First-principles data

At the DFT-LDA level, InAl3B2N6 (space group P3m1) shows a calculated smallest direct gap of 1.122 eV.
As measured, Gd2O3 (Ia-3) has a volume of 15.70 Å³/atom (diffraction). According to MACE-MPA-0+D3(BJ) (machine-learned potential), A-Gd2O3 has a volume of 14.1 Å³/atom.